Computed values

When tetragonal CdGa$_{2}$SnP$_{4}$ (P$\bar{4}$2m) (temperature: 300) is calculated with r²SCAN+rVV10, the lattice thermal conductivity κ$_{L}$ in the c direction at 300 K from the phonon BTE with the r2SCAN functional is 29.21 W/(m K).
When orthorhombic Cu$_{2}$SiS$_{3}$ (Imm2) (temperature: 300) is calculated with DFT-r2SCAN, the lattice thermal conductivity κ$_{L}$ in the c direction at 300 K from the phonon BTE with the r2SCAN functional is 6.12 W/(m K). As measured, Cu2SiS3 (high-temperature form, Cmc21) has a thermal conductivity of 2.3 W/(m K) (300 K).
We ran r²SCAN+rVV10 on tetragonal Hf$_{2}$Co$_{2}$SnTe (P$\bar{4}$m2) (temperature: 300) and found that its lattice thermal conductivity κ$_{L}$ in the c direction at 300 K from the phonon BTE with the r2SCAN functional is 18.23 W/(m K).
We ran DFT-r2SCAN on tetragonal ordered Cd$_{0.5}$Zn$_{0.5}$O (I$\bar{4}$2d) (temperature: 300) and found that its lattice thermal conductivity κ$_{L}$ in the c direction at 300 K from the phonon BTE with the r2SCAN functional is 9.76 W/(m K) and its relative increase in r²SCAN κ$_{lat}$ at T = 300 K on removing phonon-isotope scattering is 3.8 %.
When Cd6InSb4I3 (R3) (temperature: 300, grain: 50) is calculated with r²SCAN+rVV10, the lattice thermal conductivity κ$_{L}$ in the c direction at 300 K from the phonon BTE with the r2SCAN functional is 0.60 W/(m K).
When gamma-lithium metaborate (temperature: 300) is calculated with DFT-r2SCAN, the lattice thermal conductivity κ$_{L}$ in the c direction at 300 K from the phonon BTE with the r2SCAN functional is 37.82 W/(m K).
We ran DFT-r2SCAN on orthorhombic ZrSn$_{2}$O$_{6}$ (Cmmm) (temperature: 300) and found that its lattice thermal conductivity κ$_{L}$ in the c direction at 300 K from the phonon BTE with the r2SCAN functional is 37.08 W/(m K).
When rutile hafnium oxide (temperature: 300, grain: 20) is calculated with DFT-r2SCAN, the lattice thermal conductivity κ$_{L}$ in the c direction at 300 K from the phonon BTE with the r2SCAN functional is 34.42 W/(m K). In the lab, HfO2 (phase not stated) shows a thermal conductivity of 1.14 W/(m K) (298 to 698 K).
When sulvanite-type copper vanadium telluride (temperature: 300) is calculated with DFT-r2SCAN, the lattice thermal conductivity κ$_{L}$ in the c direction at 300 K from the phonon BTE with the r2SCAN functional is 6.39 W/(m K).
When rhombohedral La$_{2}$MgGeO$_{6}$ (R$\bar{3}$) (temperature: 300) is calculated with DFT-r2SCAN, the lattice thermal conductivity κ$_{L}$ in the c direction at 300 K from the phonon BTE with the r2SCAN functional is 3.71 W/(m K).
We ran DFT-r2SCAN on trigonal ZnHfN$_{2}$ (P3m1) (temperature: 300) and found that its lattice thermal conductivity κ$_{L}$ in the c direction at 300 K from the phonon BTE with the r2SCAN functional is 7.71 W/(m K).
We ran DFT-r2SCAN on hexagonal RaSiO$_{3}$ (P6$_{3}$/mmc) (temperature: 300) and found that its lattice thermal conductivity κ$_{L}$ in the c direction at 300 K from the phonon BTE with the r2SCAN functional is 46.36 W/(m K).
We ran DFT-r2SCAN on orthorhombic Cs$_{2}$TlCdGaTe$_{4}$ (P2$_{1}$2$_{1}$2$_{1}$) (temperature: 300) and found that its lattice thermal conductivity κ$_{L}$ in the c direction at 300 K from the phonon BTE with the r2SCAN functional is 0.17 W/(m K).
We ran DFT-r2SCAN on rhombohedral tristrontium tungstate (Sr$_{3}$WO$_{6}$) (R$\bar{3}$c) (temperature: 300) and found that its lattice thermal conductivity κ$_{L}$ in the c direction at 300 K from the phonon BTE with the r2SCAN functional is 3.85 W/(m K).
When hexagonal LaAlTeO$_{6}$ (P$\bar{6}$c2) (temperature: 300) is calculated with DFT-r2SCAN, the lattice thermal conductivity κ$_{L}$ in the c direction at 300 K from the phonon BTE with the r2SCAN functional is 11.33 W/(m K).
We ran r²SCAN+rVV10 on rhombohedral In$_{7}$As$_{5}$S$_{3}$ (R3m) (temperature: 300, grain: 50) and found that its lattice thermal conductivity κ$_{L}$ in the c direction at 300 K from the phonon BTE with the r2SCAN functional is 8.44 W/(m K) and its lattice thermal conductivity relative to bulk for a grain size of 50 nm at 300 K (dispersion-corrected r2SCAN) is 31 %.
When ZrRuTe (F-43m) (temperature: 300) is calculated with DFT-r2SCAN, the lattice thermal conductivity κ$_{L}$ in the c direction at 300 K from the phonon BTE with the r2SCAN functional is 18.62 W/(m K).
When orthorhombic In$_{3}$GaSe$_{3}$ (Pnnm) (temperature: 300) is calculated with DFT-r2SCAN, the lattice thermal conductivity κ$_{L}$ in the c direction at 300 K from the phonon BTE with the r2SCAN functional is 1.31 W/(m K).
We ran DFT-r2SCAN on NaLaAlSbO6 (R3) (temperature: 300, grain: 20) and found that its lattice thermal conductivity κ$_{L}$ in the c direction at 300 K from the phonon BTE with the r2SCAN functional is 3.86 W/(m K).
When monoclinic copper diphosphide (CuP$_{2}$) (P2$_{1}$/c) (temperature: 300) is calculated with DFT-r2SCAN, the lattice thermal conductivity κ$_{L}$ in the c direction at 300 K from the phonon BTE with the r2SCAN functional is 3.07 W/(m K). Experiment gives CuP2 (P21/c) a thermal conductivity of 4.66 W/(m K) (single crystal, in the basal plane, 300 K, less the electrons' part, steady-state comparative method).
When rhombohedral Ag$_{3}$NSeO$_{3}$ (R3c) is calculated with DFT-r2SCAN, the lattice thermal conductivity κ$_{L}$ in the c direction at 300 K from the phonon BTE with the r2SCAN functional is 0.91 W/(m K).
When monoclinic Na$_{4}$MgWO$_{6}$ (C2) (temperature: 300) is calculated with DFT-r2SCAN, the lattice thermal conductivity κ$_{L}$ in the c direction at 300 K from the phonon BTE with the r2SCAN functional is 3.54 W/(m K).
When cubic zinc telluride (temperature: 300, grain: 50) is calculated with r²SCAN+rVV10, the lattice thermal conductivity κ$_{L}$ in the c direction at 300 K from the phonon BTE with the r2SCAN functional is 20.49 W/(m K) and the lattice thermal conductivity relative to bulk for a grain size of 50 nm at 300 K (dispersion-corrected r2SCAN) is 25 %. Experiment gives ZnTe (F-43m) a thermal conductivity of 0.18 W/(cm K) (300 K, lattice part).
We ran r²SCAN+rVV10 on Cs₂HgSnTe₄ (Fddd) (temperature: 300) and found that its lattice thermal conductivity κ$_{L}$ in the c direction at 300 K from the phonon BTE with the r2SCAN functional is 0.25 W/(m K).